[HSE06] tetragonal LaCuAgGe2 [I-4m2, #119]: computed band gap = 0.00 eV
[PBEsol] orthorhombic La2PtGe [Amm2, #38]: density = 8.944 g/cc, mean nearest-neighbor separation = 2.929 Å, unit-cell parameter a = 4.333 Å, b lattice parameter = 4.197 Å, c = 11.14 Å, average nearest-neighbor distance at the 9-coordinate Pt site = 3.049 Å
[PBEsol] cotunnite-type MgH2: formation energy per atom = -0.16 eV per atom [observed: MgH2 (rutile type, P42/mnm): formation enthalpy -74.5 kJ/mol, or -0.257 eV/atom (298 K)]
[PET-OMAD-S (machine-learned potential)] Cs2Li2SeTe [P4mm]: compression modulus = 18 GPa
[PET-OMAD-S (machine-learned potential)] tetragonal ZnGa2SiAs4 [I-42m, #121], (100) biaxial strain, ε = +2%: volume per atom = 22.5 Å^3/atom
[HSE06] monoclinic Al3InPAsSb2 [Cm, #8]: electron band mass = 0.14 mₑ
[r2SCAN] chalcopyrite ZnSnP2 [I-42d, #122], -3% [110] uniaxial strain: volume per atom = 22.2 Å^3/atom
[PET-MAD-S 1.6 (machine-learned potential)] triclinic Zn3CdBi2P2N8 [P1, #1]: volume per atom = 12.8 Å^3/atom
[r2SCAN] tetragonal Pb5C4Ge [I-4m2, #119], (001) biaxial strain, ε = +0.5%: lattice strain Δd/d0 of the (001) planes = -0.485 %
[TM] monoclinic Ag2Pb2Se3 [C2/m, #12] (remark: doubtful: it relaxed to a cell whose proportions differ from the given one's by over 8%): volume per atom = 24.6 Å^3/atom
[EAM (force field)] rhombohedral CoNi3 [R-3m, #166] (remark: without LO-TO splitting): ω_max(Γ) = 309 cm-1
[HSE06] Mo2PtRh [P4/mmm]: DOS near EF (about ±0.2 eV) = 0.495 states/eV per atom, average band velocity magnitude at EF = 6.011 10⁵ m/s
[PBEsol] tetragonal ordered Ba0.75Ca0.25Se [P4/mmm, #123]: electron band mass = 0.41 mₑ
[r²SCAN+rVV10] monoclinic PtTeO3 [P21/m, #11]: average distance from Pt to its 4 nearest neighbors = 2.013 Å
[r²SCAN+D3(BJ)-ATM] orthorhombic Rb4HCl3 [Cmmm, #65], P = 8 GPa: one-third of the trace of the high-frequency dielectric tensor = 2.624, orientationally averaged refractive index in the long-wavelength limit = 1.620
[r2SCAN] triclinic Sr4ZrPb3O12 [P-1, #2], (010) biaxial strain, ε = +1.6%: volume per atom = 14.8 Å^3/atom
[HISS+SOC] tetragonal BeSiBi2 [I-42d, #122]: volume per atom = 26.6 Å^3/atom
[PBEsol] orthorhombic CsNiH [Cmcm, #63]: compression modulus = 21 GPa
[HSE06] tetragonal MoPt2Ag [P4/mmm, #123]: θD from the mean sound velocity = 320.5 K
[r²SCAN+D3(BJ)] monoclinic HfZr3SeTe7 [Pm, #6]: formation energy per atom = -1.11 eV per atom
[PET-MAD-S 1.6 (machine-learned potential)] monoclinic K2InCl5 [C2, #5]: GH = 3.41 GPa, Young's modulus (Voigt–Reuss–Hill average) = 9.19 GPa, Poisson's ratio νH in the Hill approximation = 0.346, longitudinal wave velocity of the polycrystalline aggregate = 2.554 km s⁻¹, isotropic aggregate VS = 1.239 km s⁻¹, θD from the mean sound velocity = 127.3 K
[HSE06] tetragonal MgTaAu2 [I4/mmm, #139], same cell size and shape as MgTaIr2: DOS near EF (about ±0.2 eV) = 0.386 states/eV per atom, average band velocity magnitude at EF = 6.478 10⁵ m/s
[PET-OMat-S (machine-learned potential)] AgPtAs [F-43m]: volume per atom = 19.7 Å^3/atom
[DD-RSH-CAM] KF [Fm-3m], +1.6% biaxial strain in the (111) plane: computed lowest direct band-gap energy E_dir = 12.40 eV [observed: unstrained KF (Fm-3m): band gap 10.9 eV]
[r2SCAN] monoclinic Sc2Ag2AlIn [Pm, #6]: volume per atom = 19.8 Å^3/atom
[r2SCAN] tetragonal PdIn2 [I4/mcm, #140]: room-temperature resistivity = 15.2 uOhm cm
[MGGAC] trigonal Hg4Zn2S3Se3 [P3m1, #156]: mh* (harmonic average over directions) = 0.326 mₑ
[DD-RSH-CAM] rhombohedral SrReF6 [R-3, #148]: magnetic moment per atom = 0.38 μB per atom
[HISS] monoclinic YNbO4 [C2/m, #12]: computed band gap = 5.77 eV [observed: YNbO4 (C2/c): optical gap 4.4 eV (at an unstated temperature, from Tauc plots of transmittance, on a single crystal)]
[PBEsol] tetragonal Al2Se2Te [I41md, #109] (remark: without LO-TO splitting): ω_max(Γ) = 427 cm-1
[mBJ] In3AlAs2Sb2 [Cmm2], +0.5% uniaxial strain along [010]: computed band gap = 0.54 eV
[r2SCAN] FrScO2 [I-42d]: compression modulus = 51 GPa